DFT results

Mg$_{5}$ZnO$_{6}$, slab model of the (100) surface, about 13 Å thick, with tin in place of the outermost magnesium
functional: HSE06@PBE
VBM depth below vacuum: 5.55 eV

Sb$_{2}$SeTe$_{2}$, Br replacing Se (BrSe) in a sheet, with 25% bromine and +0.75% equibiaxial strain in the sheet plane
functional: GGA-PBEsol
thickness between the outermost atoms: 7.389 Å
mean dopant–neighbour distance over the 3 closest atoms: 3.020 Å
relative variation of the area per atom: 0.000 %

L10 FePd (P4/mmm), (110) surface, 7.6 Å film
functional: BLYP
net spin moment: 1.65 Bohr magnetons per atom

CdZn$_{3}$O$_{4}$ (P3m1), neutral Zn monovacancy (VZn) (site 3 of 3), 32-atom host supercell, chemical potentials taken from the elemental phases
functional: GGA-PBE
ΔE$_{f}$: 5.08 eV

Hg$_{4}$ZnSe$_{5}$ (R3m)
functional: Stillinger-Weber (force field)
K$_{0}$: 55 GPa

bcc iron(001) surface, 9.8 Å thick
functional: WC
calculated band gap E$_{g}$: 0.00 eV
lab value: bulk Fe (Im-3m): band gap = 0 eV (a metal, no gap)

PdNiGe$_{2}$(010) surface (P2$_{1}$/m), 5.2 Å thick
functional: GGA-PBE
remark: doubtful
density of states within about 0.2 eV of the Fermi energy: 0.406 states/eV per atom

CoFe (P-6m2), (11-20) surface, 8.7 Å film
functional: MACE-MPA-0 (machine-learned potential)
surface energy per unit area: 2.34 J/m²

TiReSi (P$\bar{6}$2m), neutral Re antisite on the Si site (ReSi) (6-fold site), 27-atom host supercell, chemical potentials taken from the elemental phases
functional: r2SCAN+D3(BJ)-ATM
ΔE$_{f}$: 4.04 eV

TiSeTe (P3m1), 2D sheet, 1-layer slab
functional: PBE+D3(BJ)
density of states within about 0.2 eV of the Fermi energy: 0.448 states/eV per atom

Sr$_{2}$CaF$_{6}$(11$\bar{2}$0) surface (P$\bar{3}$m1), 5.9 Å thick
functional: DFT-LDA
EA: 1.13 eV

TiGeO$_{4}$ (Cmmm), N replacing O (NO) (next to 2 Ge and 1 Ti), x_N = 25%
functional: DFT-LDA
total magnetization of the cell: 0.998 μB
largest on-site spin moment: 0.296 μB

Ca$_{4}$ZnO$_{5}$ (I4/m), Ga replacing Ca (GaCa), x_Ga = 8.33%
functional: LAK
total magnetization of the cell: 1 μB
largest on-site spin moment: 0.342 μB

RuNiAl$_{2}$ (Fm$\bar{3}$m), Au replacing Ni (AuNi), 1 out of 8
functional: SevenNet-0 (machine-learned potential)
energy of substitution: 0.84 eV

Ge$_{3}$C (P3m1)
functional: DFT-LDA
density of states within about 0.2 eV of the Fermi energy: 0.201 states/eV per atom
average band velocity magnitude at E$_{F}$: 4.765 10⁵ m/s

Ga2Al3P4As (Cm)
functional: GGA-PBEsol
K$_{0}$: 83 GPa

MgZnSi$_{2}$O$_{6}$ (R3)
functional: LAK
remark: doubtful: it includes the strain energy of another functional's geometry
E$_{f}$: -2.68 eV per atom

Al$_{5}$GaN$_{6}$(10$\bar{1}$0) surface (P31m), 9.4 Å thick
functional: GGA-PBEsol
EA: 3.08 eV

zinc-blende SiGe (F-43m), (110) surface, 15.9 Å film, hydrogen-capped
functional: GGA-PBE
EA: 3.55 eV

NiGaS$_{2}$Br$_{2}$ (Pmm2)
functional: r²SCAN
remark: doubtful
density of states within about 0.2 eV of the Fermi energy: 0.372 states/eV per atom
largest on-site spin moment: 0.271 μB

Sb$_{2}$Se$_{3}$ (antimony(III) selenide) (Pnma)
functional: PBE+D3(BJ)
lattice constant a: 11.68 Å
lattice constant b: 3.992 Å
unit-cell edge length c: 11.32 Å
density: 6.043 g/cm^3
mean distance to the closest neighbouring atom: 2.691 Å
mean spacing of neighbouring layers: 5.840 Å
lab value: a = 11.781, b = 3.977, c = 11.631 Å (powder X-ray diffraction, on the paper's own axes), density = 5.84 g/cm³ (orthorhombic)

InScO$_{3}$(100) surface (C2/m), 5.7 Å thick
functional: DFT-LDA
VBM depth below vacuum: 6.24 eV

Ta$_{2}$O$_{5}$ (tantalum(V) oxide) (Pmmn), (010) surface plane, 19.7 Å thick
functional: GGA-PBEsol
calculated E$_{g}$^dir: 1.896 eV
lab value: bulk Ta2O5 (Amm2): band gap = 4.0 eV (powder, diffuse reflectance)

ScInN$_{2}$(010) surface (C2/m), 6.5 Å thick
functional: vdW-DF2
VBM depth below vacuum: 4.54 eV

In6AlGaAs4Sb4 (Pm)
functional: GGA-PBE
E$_{f}$: -0.19 eV per atom

La2Pd4AsP3 (Amm2)
functional: LAK
remark: doubtful: it includes the strain energy of another functional's geometry
E$_{f}$: -0.95 eV per atom

VW$_{2}$, slab model of the (001) surface, approximately 13 Å thick, {110} in cubic notation, with chromium replacing the outermost tungsten
functional: GGA-PBEsol
density of states within about 0.2 eV of the Fermi energy: 0.890 states/eV per atom

Hf$_{2}$CO(10$\bar{1}$0) surface (R$\bar{3}$m), 4.7 Å thick
functional: GGA-PBE
surface energy per unit area: 2.24 J/m²

Hg$_{4}$Cd$_{4}$Se$_{4}$TeS$_{3}$ (Imm2)
functional: MACE-MPA-0+D3(BJ) (machine-learned potential)
cell volume per atom: 28.6 Å3/atom

In$_{4}$Al$_{2}$B$_{2}$Sb$_{3}$As$_{5}$ (Amm2)
functional: MACE-MPA-0 (machine-learned potential)
longitudinal acoustic velocity (polycrystalline average): 3.973 km s⁻¹
transverse wave speed c$_{T}$ in a polycrystalline solid: 1.944 km s⁻¹
elastic-constant Debye temperature T$_{D}$: 220.0 K

InAs (indium(III) arsenide) (I$\bar{4}$m2), Si replacing As (SiAs), -3% biaxial strain in the (001) plane, 1/16 doping
functional: PBE+D3
calculated E$_{gap}$ (HOMO-LUMO): 0.000 eV

Ta$_{6}$SnSb (Pm$\bar{3}$)
functional: SevenNet-l3i5 (machine-learned potential)
transverse wave speed c$_{T}$ in a polycrystalline solid: 1.931 km s⁻¹
elastic-constant Debye temperature T$_{D}$: 243.7 K